BAl₄SbAs₄ (#44), P = 6 GPa
functional: r2SCAN meta-GGA
mean atomic volume: 21 Å3/atom

BaBi₂O₆ (#162)
functional: r2SCAN meta-GGA
mean atomic volume: 18 Å3/atom

Li₄MgN₂ (#166)
functional: MS1
mean atomic volume: 11 Å3/atom

ordered Mg₀.₅Hg₀.₅Te₀.₅Se₀.₅ (#8)
functional: DFT (PBEsol)
mean atomic volume: 30 Å3/atom

BaAs (C2/m)
functional: PET-OMAD-S (machine-learned potential)
mean atomic volume: 32 Å3/atom

Zr₄IrGa (#97)
functional: r2SCAN meta-GGA
mean atomic volume: 20 Å3/atom

MgGa₂Se₄ (#166)
functional: r2SCAN+rVV10
mean atomic volume: 24 Å3/atom

Pd₂CuSn₄ (#166), P = 3 GPa
functional: BEEF-vdW
mean atomic volume: 21 Å3/atom

SnO₂ (#40)
functional: HSE06 hybrid DFT
mean atomic volume: 24 Å3/atom
expt.: SnO2 (P42/mnm): volume 11.92 Å³/atom (diffraction)

RuN2 (Pnnm), at 3 GPa
functional: PET-OMAD-S (machine-learned potential)
mean atomic volume: 9 Å3/atom

NaAgO2 (C2/c)
functional: DFT (PBEsol)
mean atomic volume: 15 Å3/atom

CsCdCuSe₂ (#67)
functional: DFT (PBEsol)
mean atomic volume: 28 Å3/atom

NaSrCaInBr₆ (#146)
functional: MACE-MPA-0 (machine-learned potential)
mean atomic volume: 36 Å3/atom

Hf5Ga2C3 (R-3m), at 4 GPa
functional: r2SCAN meta-GGA
mean atomic volume: 15 Å3/atom

BiInF₄ (#15)
functional: HSE06 hybrid DFT
mean atomic volume: 21 Å3/atom

Sn2Pb2SSe2Te (Pmm2)
functional: r2SCAN+SOC
mean atomic volume: 30 Å3/atom

YAl2 (P6/mmm), +2% biaxial strain in the (0001) plane
functional: MACE-MPA-0 (machine-learned potential)
mean atomic volume: 21 Å3/atom

InGa2P3 (Cmc21), +1.2% biaxial strain in the (100) plane
functional: PET-MAD-S 1.6 (machine-learned potential)
mean atomic volume: 22 Å3/atom

CsCu₂VS₄ (#40)
functional: r2SCAN meta-GGA
mean atomic volume: 24 Å3/atom

KSr₂AsO (#123)
functional: WC
mean atomic volume: 25 Å3/atom

2H-WSe₂, P = 1 GPa
functional: PET-OMat-S+D3(BJ) (machine-learned potential)
mean atomic volume: 20 Å3/atom
expt.: WSe2 (P63/mmc) at ambient pressure: volume 20.26 Å³/atom (diffraction)

CuHg₂AlS₄ (#82)
functional: B3PW91
mean atomic volume: 22 Å3/atom

SrGa₄O₇ (#15), +1.5% strain applied along the [010] axis
functional: CHGNet 0.3.0 (machine-learned potential)
mean atomic volume: 15 Å3/atom
expt.: unstrained SrGa4O7 (C2/c): volume 14.11 Å³/atom (diffraction)

VTaNbC₃ (#164)
functional: r2SCAN+rVV10
mean atomic volume: 10 Å3/atom